Relaxed structures from a DFT study of interstitial Au in Sc2O3 (Ia-3)

They can include metastable forms and reference structures, such as a clean host or a free molecule. Learned potentials proposed many of the starting structures, and made any amorphous part.

A periodic cell (AuO48Sc32, charge +1), relaxed in r2SCAN with forces of up to 0.17 eV/Å left:
81
Lattice="0 0 -9.8336 0 9.8336 0 9.8336 0 0" pbc="T T T"
O 6.34 3.598 -8.996
O 3.526 1.239 -8.941
O 1.389 6.161 -8.93
O 8.481 8.542 -8.931
O 8.915 1.341 -8.564
O 0.829 3.498 -8.569
O 6.223 0.9 -8.471
O 8.561 5.844 -8.485
O 6.045 6.608 -8.502
O 3.991 8.432 -8.547
O 1.318 8.844 -8.484
Au 4.439 5.386 -8.407
O 3.394 3.695 -8.224
Sc 0.005 7.366 -7.763
Sc 4.942 2.375 -7.717
Sc 7.051 4.944 -7.393
Sc 2.799 9.815 -7.42
Sc 7.75 9.813 -7.402
Sc 1.924 4.873 -7.339
Sc 9.793 2.422 -7.037
Sc 4.949 7.515 -6.928
O 1.274 0.913 -6.35
O 8.517 3.981 -6.342
O 3.547 5.827 -6.267
O 6.232 8.944 -6.291
O 3.98 1.362 -6.233
O 5.866 3.507 -6.218
O 0.88 6.299 -6.216
O 8.896 8.43 -6.24
O 8.42 1.282 -5.87
O 3.511 8.553 -5.852
O 1.316 3.584 -5.843
O 6.289 6.208 -5.849
Sc 2.431 2.077 -4.964
Sc 7.364 2.792 -4.942
Sc 4.896 4.905 -4.921
Sc 9.808 4.903 -4.943
Sc 2.439 7.011 -4.929
Sc 7.391 7.729 -4.926
Sc 0 9.816 -4.945
Sc 4.906 9.828 -4.925
O 6.297 1.277 -4.019
O 3.506 3.592 -4.036
O 8.462 6.21 -4.032
O 1.387 8.536 -4.003
O 0.931 1.369 -3.653
O 8.89 3.498 -3.677
O 3.965 6.297 -3.669
O 5.857 8.439 -3.663
O 3.597 0.883 -3.571
O 1.275 5.834 -3.553
O 8.548 8.889 -3.548
O 6.157 3.967 -3.42
Sc 4.872 2.352 -2.907
Sc 0.02 7.378 -2.842
Sc 7.823 4.921 -2.554
Sc 2.757 4.877 -2.518
Sc 2.103 9.796 -2.477
Sc 7.032 9.83 -2.491
Sc 4.912 7.386 -2.163
Sc 9.82 2.422 -2.146
O 6.34 5.961 -1.546
O 8.561 0.901 -1.418
O 3.869 3.351 -1.375
O 1.254 3.936 -1.421
O 3.632 8.855 -1.41
O 5.861 1.421 -1.323
O 8.953 6.291 -1.34
O 0.973 8.397 -1.309
O 3.622 6.085 -1.057
O 1.383 1.254 -0.966
O 8.393 3.611 -0.998
O 6.327 8.573 -0.988
Sc 5.308 4.523 -0.715
Sc 7.454 7.09 -0.08
Sc 7.423 2.036 -0.027
Sc 2.383 2.747 -0.011
Sc 9.81 4.89 -0.039
Sc 2.508 7.641 -0.019
Sc 0.039 9.791 -0.027
Sc 4.918 9.812 -0.029

A periodic cell (AuO48Sc32, charge -1), relaxed in r2SCAN with forces of up to 0.20 eV/Å left:
81
Lattice="0 0 -9.8336 0 9.8336 0 9.8336 0 0" pbc="T T T"
Sc 9.64 4.782 -9.665
Sc 7.766 2.109 -9.601
Sc 4.638 5.367 -9.65
O 3.484 1.265 -8.888
O 1.367 6.191 -8.865
O 8.413 8.569 -8.92
O 3.964 8.375 -8.573
O 1.05 3.506 -8.521
O 5.894 6.343 -8.477
O 1.292 8.872 -8.46
O 6.266 0.982 -8.435
O 9.146 1.143 -8.425
O 8.315 3.542 -8.373
O 3.616 4.043 -8.416
O 8.525 6.052 -8.383
Sc 4.85 2.426 -7.714
Sc 0.005 7.408 -7.702
Sc 2.748 0.005 -7.382
Sc 7.146 4.892 -7.4
Sc 7.743 9.816 -7.361
Sc 2.061 4.934 -7.346
Sc 9.662 2.62 -7.077
Sc 4.913 7.412 -6.98
O 1.264 0.924 -6.31
O 5.851 3.553 -6.331
O 3.599 5.905 -6.343
O 6.187 8.919 -6.309
O 3.938 1.402 -6.236
O 0.914 6.343 -6.171
O 8.87 8.462 -6.184
O 8.463 4.173 -6.046
O 8.395 1.36 -5.862
O 3.497 8.569 -5.867
O 1.285 3.655 -5.849
O 6.279 6.246 -5.819
Sc 2.361 2.115 -4.985
Sc 4.885 4.951 -4.981
Sc 4.893 0.024 -4.948
Sc 9.797 0.05 -4.93
Sc 7.344 2.866 -4.897
Sc 2.415 7.068 -4.92
Sc 7.353 7.737 -4.898
Sc 9.803 4.957 -4.824
O 3.456 3.657 -4.117
O 6.256 1.317 -4.045
O 1.342 8.572 -3.987
O 8.376 6.24 -3.905
O 0.897 1.421 -3.651
O 3.938 6.323 -3.675
O 3.543 0.925 -3.621
O 8.844 3.541 -3.6
O 6.126 4.007 -3.563
O 5.818 8.484 -3.647
O 1.243 5.931 -3.497
O 8.51 8.932 -3.517
Sc 4.795 2.449 -2.966
Sc 9.76 7.385 -2.78
Sc 2.077 0.019 -2.487
Sc 6.981 0.046 -2.458
Sc 2.709 4.914 -2.509
Sc 7.622 4.927 -2.407
Sc 4.857 7.433 -2.176
Sc 9.821 2.493 -2.135
O 5.599 1.241 -1.482
O 3.711 3.462 -1.488
O 8.53 0.935 -1.351
O 1.188 4.009 -1.359
O 6.078 5.981 -1.384
O 3.579 8.924 -1.396
O 0.918 8.421 -1.317
O 8.821 6.289 -1.247
O 8.438 3.601 -1.067
O 3.359 6.277 -1.061
O 1.373 1.282 -0.97
O 6.288 8.582 -0.951
Au 5.674 3.233 -0.328
Sc 2.409 2.803 -0.033
Sc 7.363 7.075 -0.014
Sc 2.377 7.743 -0.016
Sc 0.012 9.766 -0.033
Sc 4.904 9.832 -0.013

A periodic cell (AuO48Sc32, charge +3), relaxed in r2SCAN with forces of up to 0.11 eV/Å left:
81
Lattice="0 0 -9.8336 0 9.8336 0 9.8336 0 0" pbc="T T T"
Sc 7.422 2.038 -9.823
Sc 2.443 7.719 -9.796
O 6.238 3.663 -8.959
O 1.359 6.17 -8.955
O 3.505 1.285 -8.911
O 8.475 8.546 -8.914
O 8.902 1.342 -8.553
O 0.804 3.496 -8.583
Au 4.268 5.526 -8.626
O 8.514 5.867 -8.472
O 5.963 6.621 -8.536
O 3.984 8.474 -8.533
O 1.31 8.854 -8.475
O 6.202 0.931 -8.448
O 3.371 3.785 -8.364
Sc 4.916 2.388 -7.713
Sc 9.825 7.374 -7.746
Sc 1.878 4.833 -7.384
Sc 7.045 4.939 -7.362
Sc 2.798 9.825 -7.396
Sc 7.746 9.815 -7.395
Sc 9.791 2.411 -7.038
Sc 5.001 7.547 -6.941
O 3.785 5.705 -6.594
O 1.267 0.903 -6.34
O 8.521 3.981 -6.346
O 6.248 8.959 -6.269
O 3.973 1.358 -6.222
O 5.865 3.512 -6.18
O 0.982 6.303 -6.215
O 8.907 8.427 -6.229
O 8.424 1.278 -5.862
O 1.326 3.577 -5.862
O 6.314 6.215 -5.838
O 3.529 8.498 -5.845
Sc 2.412 2.06 -4.967
Sc 7.392 2.757 -4.947
Sc -0.001 4.901 -4.946
Sc 4.965 4.882 -4.88
Sc 2.417 7.045 -4.887
Sc 7.41 7.741 -4.912
Sc 4.904 9.815 -4.919
Sc 9.827 9.817 -4.937
O 3.499 3.596 -4.061
O 8.498 6.226 -4.052
O 6.289 1.277 -4.012
O 1.397 8.516 -4.002
O 8.879 3.505 -3.685
O 3.576 0.85 -3.576
O 0.918 1.361 -3.644
O 3.945 6.265 -3.619
O 5.862 8.433 -3.64
O 1.29 5.821 -3.54
O 8.553 8.9 -3.524
O 6.103 3.992 -3.269
Sc 4.831 2.303 -2.928
Sc 0.024 7.381 -2.83
Sc 7.868 4.968 -2.572
Sc 7.04 0.018 -2.482
Sc 2.763 4.8 -2.535
Sc 2.095 9.787 -2.464
Sc 9.793 2.412 -2.16
Sc 4.983 7.398 -2.142
O 6.387 5.98 -1.535
O 8.539 0.925 -1.39
O 3.843 3.327 -1.408
O 1.218 3.941 -1.438
O 3.621 8.787 -1.395
O 5.847 1.494 -1.298
O 8.966 6.305 -1.335
O 0.962 8.406 -1.297
O 1.362 1.244 -0.981
O 8.293 3.644 -0.983
O 6.323 8.609 -0.97
Sc 5.518 4.311 -0.92
O 3.869 5.91 -0.787
Sc 2.352 2.736 -0.062
Sc 7.456 7.101 -0.084
Sc 4.902 0.004 -0.018
Sc 9.773 4.893 -0.04
Sc 0.014 9.801 -0.023

A periodic cell (AuO48Sc32, charge +2, atomic moments summing to 0.9 μB), relaxed in r2SCAN with forces of up to 0.19 eV/Å left:
81
Lattice="0 0 -9.8336 0 9.8336 0 9.8336 0 0" pbc="T T T"
Sc 7.484 1.973 -9.763
O 3.519 1.258 -8.919
O 6.343 3.584 -8.869
Au 4.408 5.445 -8.907
O 1.357 6.173 -8.928
O 8.472 8.541 -8.921
O 0.836 3.504 -8.578
O 8.944 1.313 -8.521
O 8.534 5.849 -8.479
O 6.024 6.612 -8.53
O 3.98 8.451 -8.549
O 1.297 8.854 -8.453
O 6.217 0.898 -8.443
O 3.438 3.761 -8.343
Sc 4.923 2.386 -7.697
Sc 9.823 7.36 -7.744
Sc 1.985 4.887 -7.367
Sc 7.056 4.939 -7.356
Sc 2.789 9.822 -7.398
Sc 7.738 9.787 -7.37
Sc 9.805 2.434 -7.027
Sc 4.924 7.455 -6.963
O 1.266 0.918 -6.329
O 8.519 3.973 -6.323
O 3.627 5.811 -6.345
O 6.209 8.91 -6.29
O 3.965 1.364 -6.218
O 5.851 3.518 -6.173
O 0.93 6.3 -6.22
O 8.889 8.427 -6.22
O 8.412 1.281 -5.852
O 1.348 3.596 -5.874
O 3.506 8.528 -5.865
O 6.294 6.197 -5.841
Sc 2.409 2.074 -4.963
Sc 0.014 4.906 -4.956
Sc 7.366 2.776 -4.922
Sc 4.896 4.909 -4.912
Sc 2.449 7.005 -4.93
Sc 7.374 7.739 -4.925
Sc 4.893 9.791 -4.938
Sc 9.824 9.817 -4.936
O 8.494 6.24 -4.071
O 6.267 1.265 -4.011
O 3.496 3.593 -4.033
O 1.389 8.527 -4.01
O 8.889 3.524 -3.671
O 3.565 0.854 -3.59
O 0.904 1.377 -3.641
O 1.289 5.829 -3.55
O 3.958 6.284 -3.619
O 5.849 8.433 -3.637
O 8.536 8.903 -3.527
O 6.152 3.944 -3.311
Sc 4.8 2.314 -2.956
Sc 0.035 7.387 -2.85
Sc 7.862 5.002 -2.608
Sc 7.037 0.019 -2.491
Sc 2.768 4.87 -2.488
Sc 2.084 9.797 -2.474
Sc 9.797 2.421 -2.153
Sc 4.93 7.381 -2.124
O 6.302 5.899 -1.482
O 8.553 0.911 -1.377
O 3.917 3.425 -1.371
O 1.218 3.936 -1.422
O 8.951 6.297 -1.352
O 3.629 8.881 -1.403
O 5.876 1.591 -1.279
O 0.953 8.414 -1.307
O 1.376 1.26 -0.973
O 8.21 3.643 -0.993
O 3.511 6.178 -0.968
O 6.32 8.605 -0.984
Sc 5.796 4.028 -0.95
Sc 7.452 7.091 -0.086
Sc 2.392 2.76 -0.033
Sc 9.79 4.899 -0.02
Sc 2.448 7.715 -0.002
Sc 0.043 9.788 -0.009
Sc 4.901 9.832 -0.007

A periodic cell (AuO48Sc32, charge +4, atomic moments summing to 0.9 μB), relaxed in r2SCAN with forces of up to 0.29 eV/Å left:
81
Lattice="0 0 -9.8336 0 9.8336 0 9.8336 0 0" pbc="T T T"
O 3.562 1.265 -8.933
O 6.317 3.603 -8.917
O 1.384 6.127 -8.906
O 8.425 8.523 -8.92
O 8.898 1.367 -8.564
O 0.946 3.437 -8.578
O 5.885 6.308 -8.565
O 6.204 0.888 -8.468
O 3.645 3.927 -8.454
O 8.517 5.781 -8.495
O 3.858 8.308 -8.514
O 1.325 8.723 -8.337
Sc 9.58 7.318 -7.766
Sc 4.977 2.448 -7.745
Sc 7.744 0.016 -7.388
Sc 2.845 0.232 -7.36
Sc 2.096 4.64 -7.427
Sc 7.034 4.855 -7.396
Au 2.47 7.344 -7.387
Sc 9.798 2.421 -7.036
Sc 5.201 7.389 -7.018
O 3.626 5.978 -6.436
O 1.3 0.945 -6.328
O 8.569 3.98 -6.313
O 1.08 6.389 -6.266
O 6.26 8.925 -6.282
O 3.994 1.432 -6.199
O 5.875 3.507 -6.219
O 8.892 8.398 -6.215
O 8.455 1.27 -5.864
O 1.379 3.606 -5.853
O 6.356 6.185 -5.867
O 3.556 8.577 -5.874
Sc 4.975 0.047 -4.888
Sc 2.466 2.114 -4.881
Sc 7.392 2.787 -4.928
Sc 4.995 4.867 -4.892
Sc 9.818 4.85 -4.87
Sc 7.408 7.715 -4.874
Sc 0.009 9.817 -4.925
Sc 2.507 7.037 -4.687
O 6.333 1.28 -3.975
O 3.557 3.628 -4.015
O 8.467 6.183 -3.998
O 1.416 8.535 -3.958
O 0.946 1.373 -3.643
O 8.92 3.51 -3.648
O 6.22 3.971 -3.553
O 4.029 6.264 -3.639
O 5.857 8.442 -3.64
O 3.644 0.939 -3.521
O 1.308 5.851 -3.525
O 8.559 8.883 -3.536
Sc 4.939 2.449 -2.82
Sc 9.8 7.358 -2.816
Sc 2.114 0.028 -2.476
Sc 2.825 4.842 -2.466
Sc 7.732 4.895 -2.475
Sc 7.042 9.813 -2.474
Sc 0.005 2.428 -2.13
Sc 4.973 7.344 -2.132
O 8.553 0.903 -1.394
O 1.296 3.933 -1.423
O 6.214 5.824 -1.411
O 3.634 8.852 -1.422
O 5.854 1.36 -1.298
O 3.995 3.498 -1.303
O 8.919 6.266 -1.306
O 0.902 8.444 -1.309
O 8.44 3.59 -0.974
O 3.521 6.169 -0.985
O 6.31 8.522 -0.953
O 1.386 1.249 -0.934
Sc 2.424 7.671 -0.265
Sc 4.956 0.019 -0.077
Sc 9.78 0.012 -0.059
Sc 2.471 2.762 -0.062
Sc 9.797 4.83 -0.058
Sc 7.37 6.984 -0.07
Sc 7.378 2.09 -0.017
Sc 4.936 4.889 -0.023

A periodic cell (AuO48Sc32, charge +3), relaxed in r2SCAN with forces of up to 0.22 eV/Å left:
81
Lattice="0 0 -9.8336 0 9.8336 0 9.8336 0 0" pbc="T T T"
Sc 4.882 0.066 -9.818
Sc 7.377 2.111 -9.816
Sc 0.065 4.87 -9.772
Sc 4.878 4.939 -9.811
Sc 2.454 7.742 -9.798
Sc 7.47 6.975 -9.633
O 3.551 1.312 -8.934
O 6.311 3.666 -8.935
O 1.434 6.21 -8.853
O 8.437 8.55 -8.888
O 8.896 1.398 -8.551
O 5.869 6.324 -8.56
O 3.989 8.476 -8.577
O 6.203 0.965 -8.459
O 1.007 3.484 -8.513
O 3.653 4.02 -8.472
O 8.582 5.856 -8.365
O 1.279 8.917 -8.448
Sc 4.92 2.495 -7.737
Sc 0.049 7.393 -7.697
Sc 2.784 0.044 -7.407
Sc 7.731 0.051 -7.4
Sc 2.13 4.915 -7.366
Sc 7.015 4.902 -7.371
Sc 4.868 7.397 -7.07
Sc 9.83 2.461 -7.032
O 6.165 8.936 -6.403
O 1.261 0.936 -6.297
O 3.908 1.472 -6.256
O 8.545 3.992 -6.309
O 3.635 5.875 -6.322
O 5.854 3.554 -6.216
O 0.927 6.313 -6.189
O 8.881 8.468 -6.206
O 6.314 6.238 -5.882
O 3.482 8.584 -5.917
O 8.437 1.289 -5.837
O 1.365 3.647 -5.837
Sc 7.277 7.813 -5.133
Sc 4.85 0.087 -4.994
Sc 7.374 2.845 -4.952
Sc 0.035 4.888 -4.952
Sc 2.465 7.05 -4.97
Sc 0.035 0.02 -4.949
Sc 2.441 2.141 -4.917
Sc 4.921 4.944 -4.927
O 6.255 1.385 -4.052
O 3.528 3.665 -3.996
O 1.395 8.543 -3.963
O 8.353 6.258 -3.829
O 3.949 6.333 -3.656
O 5.692 8.588 -3.739
O 0.913 1.384 -3.636
O 8.916 3.519 -3.634
O 1.304 5.823 -3.558
O 3.599 0.988 -3.549
O 6.221 4.014 -3.505
O 8.452 8.806 -3.449
Sc 4.875 2.514 -2.838
Sc 0.23 7.307 -2.746
Sc 2.104 0.051 -2.47
Sc 6.95 0.271 -2.535
Sc 2.806 4.907 -2.465
Au 7.376 7.401 -2.467
Sc 7.798 4.694 -2.399
Sc 4.692 7.482 -2.19
Sc 0.044 2.44 -2.098
O 6.298 5.995 -1.487
O 8.527 0.948 -1.428
O 1.314 3.97 -1.385
O 3.611 8.965 -1.38
O 5.831 1.443 -1.297
O 4.003 3.576 -1.3
O 0.968 8.454 -1.278
O 9.056 6.2 -1.198
O 6.397 8.541 -1.103
O 3.523 6.247 -0.974
O 1.389 1.292 -0.937
O 8.495 3.573 -0.884
Sc 9.829 0.013 -0.013
Sc 2.471 2.817 -0.019

A periodic cell (AuO48Sc32, charge +3), relaxed in r2SCAN with forces of up to 0.26 eV/Å left:
81
Lattice="0 0 -9.8336 0 9.8336 0 9.8336 0 0" pbc="T T T"
Sc 9.828 0.022 -9.811
Sc 7.321 2.07 -9.784
Sc 4.926 4.925 -9.808
Sc 7.29 7.116 -9.783
Sc 2.398 7.665 -9.82
Sc 4.872 9.818 -9.827
O 3.538 1.287 -8.882
O 6.41 3.672 -8.917
O 8.42 8.625 -8.887
Sc 9.502 4.639 -8.849
O 1.207 6.05 -8.797
O 6.203 0.959 -8.46
O 8.889 1.454 -8.533
O 1.114 3.339 -8.451
O 5.78 6.333 -8.534
O 3.928 8.43 -8.544
O 3.686 3.967 -8.414
O 1.281 8.883 -8.44
O 8.36 6.112 -8.259
Sc 4.932 2.454 -7.702
Sc 9.826 7.467 -7.662
Sc 7.706 0.033 -7.371
Sc 2.814 9.832 -7.381
Sc 2.202 4.88 -7.298
Sc 6.9 4.993 -7.318
Sc 0.072 2.34 -6.96
Sc 4.889 7.418 -7.023
O 8.691 4.063 -6.618
O 1.324 0.892 -6.274
O 3.634 5.885 -6.299
O 6.182 8.932 -6.32
O 3.988 1.405 -6.203
O 5.893 3.535 -6.2
O 8.868 8.485 -6.191
O 0.961 6.327 -6.106
O 8.454 1.321 -5.844
O 1.399 3.631 -5.779
O 6.264 6.244 -5.817
O 3.51 8.56 -5.842
Sc 9.783 4.914 -5.002
Sc 0 0.006 -4.938
Sc 4.904 0.012 -4.913
Sc 2.487 2.097 -4.885
Sc 7.332 2.761 -4.913
Sc 4.903 4.922 -4.939
Sc 2.494 7.091 -4.913
Sc 7.327 7.778 -4.94
O 6.304 1.302 -3.975
O 3.58 3.613 -4.007
O 8.432 6.243 -4.037
O 1.38 8.556 -3.983
O 8.817 3.537 -3.655
O 0.936 1.352 -3.645
O 3.978 6.323 -3.642
O 5.83 8.459 -3.613
O 8.495 8.998 -3.555
O 3.631 0.928 -3.5
O 6.167 3.985 -3.537
O 1.265 5.903 -3.24
Sc 9.757 7.596 -2.868
Sc 4.919 2.428 -2.804
Sc 7.554 5.045 -2.596
Sc 3.036 4.89 -2.481
Sc 6.976 0.016 -2.44
Sc 2.125 9.82 -2.433
Sc 9.808 2.299 -2.216
Sc 4.88 7.412 -2.096
O 1.511 3.657 -1.763
Au 0.256 5.12 -1.647
O 8.498 0.995 -1.374
O 6.147 5.89 -1.393
O 8.705 6.534 -1.393
O 5.833 1.388 -1.272
O 4.053 3.52 -1.27
O 0.9 8.444 -1.282
O 3.576 8.86 -1.349
O 1.386 1.258 -0.941
O 3.487 6.176 -0.903
O 6.258 8.57 -0.928
O 8.729 3.89 -0.78
Sc 2.53 2.744 -0.002

A periodic cell (AuO48Sc32, charge +3), relaxed in r2SCAN with forces of up to 0.11 eV/Å left:
81
Lattice="0 0 -9.8336 0 9.8336 0 9.8336 0 0" pbc="T T T"
Sc 7.464 1.989 -9.774
Sc 2.451 7.707 -9.815
O 1.329 6.166 -8.952
O 3.505 1.283 -8.911
O 6.281 3.617 -8.882
O 8.471 8.538 -8.915
Au 4.294 5.503 -8.727
O 0.798 3.495 -8.59
O 5.957 6.619 -8.556
O 8.931 1.317 -8.526
O 8.502 5.864 -8.474
O 3.988 8.481 -8.543
O 1.306 8.846 -8.462
O 6.206 0.908 -8.442
O 3.378 3.779 -8.4
Sc 4.917 2.38 -7.703
Sc 9.823 7.367 -7.744
Sc 1.902 4.844 -7.401
Sc 2.792 9.822 -7.397
Sc 7.749 9.8 -7.376
Sc 7.051 4.933 -7.345
Sc 9.797 2.417 -7.024
Sc 4.986 7.529 -6.963
O 3.809 5.686 -6.647
O 1.268 0.907 -6.33
O 8.526 3.984 -6.327
O 6.238 8.946 -6.269
O 3.969 1.354 -6.216
O 5.862 3.504 -6.173
O 1 6.302 -6.215
O 8.906 8.425 -6.221
O 8.419 1.281 -5.85
O 1.341 3.586 -5.873
O 3.526 8.491 -5.856
O 6.313 6.216 -5.842
Sc 2.41 2.067 -4.965
Sc 7.381 2.771 -4.926
Sc 0.02 4.904 -4.943
Sc 4.957 4.882 -4.897
Sc 2.41 7.059 -4.878
Sc 7.398 7.745 -4.913
Sc 4.9 9.801 -4.917
Sc 9.82 9.825 -4.936
O 8.508 6.239 -4.067
O 6.277 1.27 -4.005
O 3.497 3.604 -4.046
O 1.391 8.528 -3.999
O 8.895 3.523 -3.671
O 3.569 0.856 -3.577
O 0.91 1.371 -3.64
O 3.952 6.277 -3.646
O 5.859 8.428 -3.632
O 1.294 5.837 -3.527
O 8.545 8.91 -3.518
O 6.144 3.968 -3.339
Sc 4.808 2.316 -2.952
Sc 0.023 7.388 -2.829
Sc 7.857 4.996 -2.603
Sc 7.038 0.023 -2.484
Sc 2.786 4.848 -2.498
Sc 2.092 9.793 -2.461
Sc 9.793 2.41 -2.164
Sc 4.963 7.383 -2.129
O 6.325 5.913 -1.495
O 8.546 0.92 -1.376
O 3.897 3.397 -1.389
O 1.208 3.941 -1.438
O 3.623 8.823 -1.402
O 5.861 1.592 -1.279
O 8.942 6.305 -1.346
O 0.962 8.403 -1.296
O 1.365 1.246 -0.979
O 8.179 3.657 -0.983
O 6.316 8.612 -0.977
Sc 5.721 4.104 -0.921
O 3.696 6.054 -0.819
Sc 2.36 2.748 -0.074
Sc 7.443 7.097 -0.09
Sc 4.893 0.01 -0.016
Sc 9.759 4.898 -0.033
Sc 0.03 9.786 -0.012

A periodic cell (AuO48Sc32, charge +3), relaxed in r2SCAN with forces of up to 0.12 eV/Å left:
81
Lattice="0 0 -9.8336 0 9.8336 0 9.8336 0 0" pbc="T T T"
Sc 2.472 2.811 -9.827
Sc 4.925 9.829 -9.83
O 8.565 8.642 -9.056
O 3.535 1.288 -8.898
O 6.301 3.632 -8.881
O 1.42 6.207 -8.918
O 8.919 1.478 -8.584
O 0.942 3.534 -8.545
O 5.972 6.39 -8.456
O 3.988 8.413 -8.528
O 1.363 8.953 -8.495
O 6.22 0.956 -8.438
O 3.644 4.006 -8.437
O 8.516 6.015 -8.351
Sc 0.247 7.437 -7.793
Sc 4.88 2.441 -7.734
Sc 7.793 0.214 -7.473
Sc 2.826 0.024 -7.377
Sc 2.091 4.89 -7.372
Au 7.374 7.374 -7.374
Sc 6.957 4.701 -7.276
Sc 0.035 2.473 -7.016
Sc 4.67 7.312 -6.957
O 6.234 8.734 -6.398
O 1.272 0.909 -6.312
O 8.53 3.958 -6.311
O 3.553 5.797 -6.254
O 8.777 8.357 -6.293
O 3.974 1.381 -6.204
O 5.83 3.437 -6.165
O 0.928 6.335 -6.221
O 8.448 1.283 -5.868
O 1.38 3.626 -5.851
O 3.495 8.54 -5.831
O 6.185 6.106 -5.693
Sc 0.006 0.035 -4.874
Sc 4.865 0.027 -4.876
Sc 2.445 2.104 -4.923
Sc 7.372 2.773 -4.867
Sc 4.854 4.852 -4.852
Sc 9.825 4.919 -4.919
Sc 2.417 7.003 -4.867
Sc 7.293 7.652 -4.683
O 6.293 1.264 -3.989
O 1.365 8.545 -4
O 3.468 3.586 -3.916
O 8.434 6.186 -3.945
O 0.917 1.375 -3.651
O 8.898 3.518 -3.634
O 3.953 6.292 -3.6
O 5.804 8.463 -3.611
O 3.625 0.91 -3.549
O 6.19 3.928 -3.484
O 1.272 5.84 -3.524
O 8.528 8.875 -3.521
Sc 4.897 2.441 -2.789
Sc 0.03 7.377 -2.812
Sc 7.029 0.042 -2.451
Sc 7.72 4.871 -2.464
Sc 2.118 9.827 -2.469
Sc 2.8 4.921 -2.445
Sc 0.018 2.473 -2.125
Sc 4.886 7.371 -2.103
O 8.559 0.986 -1.431
O 1.29 4.004 -1.367
O 6.222 5.872 -1.395
O 3.644 8.908 -1.39
O 5.852 1.397 -1.282
O 3.999 3.539 -1.264
O 8.945 6.285 -1.305
O 0.963 8.457 -1.316
O 1.447 1.328 -1
O 6.316 8.562 -0.97
O 8.456 3.651 -0.927
O 3.55 6.204 -0.915
Sc 7.456 7.096 -0.233
Sc 0.061 0.062 -0.063
Sc 7.377 2.142 -0.049
Sc 0.051 4.888 -0.04
Sc 4.909 4.88 -0.042
Sc 2.499 7.745 -0.048

A periodic cell (AuO48Sc32, charge +4, atomic moments summing to 0.9 μB), relaxed in r2SCAN with forces of up to 0.11 eV/Å left:
81
Lattice="0 0 -9.8336 0 9.8336 0 9.8336 0 0" pbc="T T T"
Sc 2.462 2.805 -9.827
O 3.521 1.282 -8.904
O 6.269 3.587 -8.942
O 1.409 6.207 -8.886
O 8.33 8.523 -8.743
O 5.859 6.293 -8.598
O 3.945 8.428 -8.561
O 8.904 1.42 -8.547
O 0.934 3.535 -8.545
O 3.623 3.988 -8.456
O 1.298 8.938 -8.467
O 6.202 0.952 -8.421
O 8.502 5.992 -8.332
Sc 4.863 2.437 -7.74
Sc 0.261 7.411 -7.692
Sc 2.804 0.036 -7.378
Sc 7.005 4.647 -7.409
Sc 2.113 4.878 -7.371
Au 7.375 7.374 -7.374
Sc 7.744 0.268 -7.34
Sc 4.656 7.338 -7.058
Sc 0.053 2.477 -7.009
O 6.248 8.756 -6.417
O 1.293 0.927 -6.292
O 8.548 3.962 -6.329
O 3.618 5.811 -6.282
O 3.982 1.379 -6.204
O 5.845 3.495 -6.202
O 0.972 6.32 -6.189
O 8.89 8.454 -6.151
O 6.419 6.224 -6.006
O 3.507 8.541 -5.863
O 8.48 1.328 -5.807
O 1.394 3.632 -5.845
Sc 0.042 0.044 -4.857
Sc 4.855 0.028 -4.866
Sc 2.455 2.109 -4.922
Sc 7.38 2.81 -4.88
Sc 4.864 4.849 -4.881
Sc 0.004 4.915 -4.912
Sc 2.452 7.018 -4.864
Sc 7.411 7.75 -4.662
O 6.298 1.278 -4.003
O 3.535 3.62 -3.989
O 1.405 8.548 -3.957
O 8.433 6.203 -3.949
O 0.953 1.4 -3.613
O 8.902 3.526 -3.627
O 3.999 6.289 -3.643
O 5.836 8.464 -3.626
O 3.631 0.929 -3.532
O 6.203 3.97 -3.531
O 1.287 5.847 -3.519
O 8.567 8.903 -3.46
Sc 4.921 2.45 -2.805
Sc 0.045 7.369 -2.784
Sc 2.804 4.913 -2.466
Sc 7.733 4.867 -2.471
Sc 2.114 0.001 -2.449
Sc 7.015 0.047 -2.445
Sc 9.827 2.464 -2.11
Sc 4.871 7.379 -2.131
O 6.183 5.845 -1.455
O 8.546 0.943 -1.384
O 1.285 3.985 -1.383
O 3.629 8.901 -1.395
O 5.848 1.389 -1.288
O 3.963 3.513 -1.303
O 8.913 6.284 -1.289
O 0.917 8.459 -1.273
O 3.51 6.2 -0.958
O 6.317 8.545 -0.967
O 1.381 1.295 -0.927
O 8.451 3.637 -0.912
Sc 7.338 6.999 -0.254
Sc 4.873 4.87 -0.059
Sc 2.464 7.73 -0.051
Sc 4.912 0 -0.003
Sc 0.052 0.066 -0.034
Sc 7.369 2.105 -0.036
Sc 0.061 4.886 -0.049
